Simulation summary

When Zr2InSe4 (P2/m) is calculated with r2SCAN meta-GGA, the lattice parameter a is 6.544 Å, the lattice parameter b is 3.769 Å, the unit-cell parameter c is 8.123 Å, the volumetric mass density is 5.085 g/cm³, the nearest-neighbor distance averaged over all atoms is 2.779 Å and the conventional-cell β is 91.90 °.
When AlNi6Te2 (I4mm) is calculated with DFT (PBEsol), the V/N is 14.0 Å3/atom.
When AlIn3O6 (Cmc21) is calculated with M06-SX, the calculated bandgap is 2.82 eV.
When CaO6Br2 (C2/c) is calculated with r2SCAN meta-GGA (remark: doubtful: two programs disagree under PBEsol), the average electron effective mass is 1.07 m₀.
When SnFeNbLi (F-43m) (+1% biaxial (001) strain at constant perpendicular cell length) is calculated with r²SCANh, the calculated lowest direct bandgap is 1.883 eV.
We ran GLLB-SC on CdZn5Se4Te2 (P31m) (-0.8% biaxial strain in the (0001) plane) and found that its directional harmonic mean hole mass ⟨1/mh*⟩⁻¹ is 0.279 m₀.
We ran DFT (PBEsol) on CoFeV2Ta4 (P4/mmm) and found that its electronic density of states near the Fermi level (within about 0.4 eV) is 0.904 states/eV per atom, its spin polarization near the Fermi level is 3.97 % and its maximum local spin moment is 0.573 Bohr magnetons.
When SnSc6Te10 (R-3m) is calculated with HSE06+D3, the V/N is 30.5 Å3/atom.
We ran r2SCAN meta-GGA on MoVW2S8 (Imm2) and found that its calculated bandgap is 0.00 eV.
We ran sX-LDA on PtHfO4 (C2/m) (remark: doubtful: it includes the strain energy of another functional's geometry) and found that its relative energy E_rel (reference: I41md structure) is 192.8 meV per atom.
We ran MACE-MPA-0 (machine-learned potential) on PbY2Si (Amm2) and found that its V/N is 25.8 Å3/atom.
When BeMnSeTe (P3m1) is calculated with DFT-LDA, the electronic density of states near the Fermi level (within about 0.4 eV) is 0.582 states/eV per atom, the spin polarization near the Fermi level is -74.55 % and the maximum local spin moment is 4.143 Bohr magnetons.
We ran SCAN on Si3Ge5 (P-43m) and found that its calculated bandgap is 0.58 eV.
We ran PET-MAD-S 1.6 (machine-learned potential) on Cr3C2 (Cmcm) and found that its V/N is 8.8 Å3/atom. When Cr3C2 (Pnma) is measured, the volume is 8.98 Å³/atom (diffraction).
We ran r2SCAN meta-GGA on FeRuLa2Si4 (Amm2) and found that its E_form is -0.71 eV/atom.
When Sc4RhAu2Ga (R-3m) (at 6 GPa) is calculated with WC, the electronic density of states near the Fermi level (within about 0.2 eV) is 0.651 states/eV per atom.
When Ga4Ti3 (Immm) is calculated with r2SCAN meta-GGA, the lattice parameter a is 3.071 Å, the lattice parameter b is 4.072 Å, the unit-cell parameter c is 17.61 Å, the volumetric mass density is 6.370 g/cm³, the nearest-neighbor distance averaged over all atoms is 2.557 Å and the minimum distance from Ga to its nearest neighbors is 2.407 Å.
We ran DFT (PBEsol) on TiMgO3 (P4mm) (remark: doubtful) and found that its directional harmonic mean hole mass ⟨1/mh*⟩⁻¹ is 1.376 m₀.
We ran DFT (PBEsol) on Co3NbV2 (P4/mmm) and found that its volumetric mass density is 8.402 g/cm³, its nearest-neighbor distance averaged over all atoms is 2.457 Å, its lattice parameter a is 2.779 Å, its unit-cell parameter c is 9.513 Å and its mean bond length between the Co site and its 12 nearest neighbours is 2.614 Å.
When FeAgO2 (P63/mmc) (↑↓↑↓ spin order) is calculated with r²SCAN-L, the maximum local spin moment is 0.964 Bohr magnetons and the energy relative to the FM-initialized state is 18.00 meV per Fe atom.
We ran MACE-MPA-0 (machine-learned potential) on CuPt8 (I4/mmm) and found that its V/N is 15.3 Å3/atom.
We ran MS0 on Cd2AgSc (Fm-3m) and found that its calculated bandgap is 0.00 eV.
We ran r2SCAN meta-GGA on SnWTi2 (Cmcm) and found that its V/N is 17.2 Å3/atom.
When Al3Zn5La2 (P-4m2) (pressurized to 1.5 GPa) is calculated with AM05 (remark: doubtful), the electronic density of states near the Fermi level (within about 0.2 eV) is 0.388 states/eV per atom.
When C5FeO5 (C2/c) (pressurized to 3 GPa) is calculated with r²SCAN+D3(BJ), the V/N is 12.8 Å3/atom. As measured, C5FeO5 (C2/c) at ambient pressure has a volume of 16.01 Å³/atom (diffraction).
When Li2MgSiTe4 (I-42m) is calculated with SCAN (remark: doubtful), the directional harmonic mean hole mass ⟨1/mh*⟩⁻¹ is 0.988 m₀.
We ran vdW-DF-cx on InAuCuPd (Pmmm) and found that its V/N is 16.1 Å3/atom.
When Ga2CaSe2Te2 (Cccm) is calculated with SCAN+rVV10, the average electron effective mass is 0.31 m₀.
When PtRb2BrCl2I (Amm2) is calculated with DFT (PBEsol), the average electron effective mass is 0.60 m₀.
When HRhS2 (Pmn21) is calculated with r²SCAN+rVV10, the directional harmonic mean hole mass ⟨1/mh*⟩⁻¹ is 0.884 m₀.
When InSbS3 (Cmc21) is calculated with PBEsol0, the calculated bandgap is 1.89 eV.
We ran r²SCAN+rVV10 on 1T-MnTe2 (P-3m1) and found that its B0 is 36 GPa. Experimentally, MnTe2 (pyrite, Pa-3) has a bulk modulus of 32.4 GPa.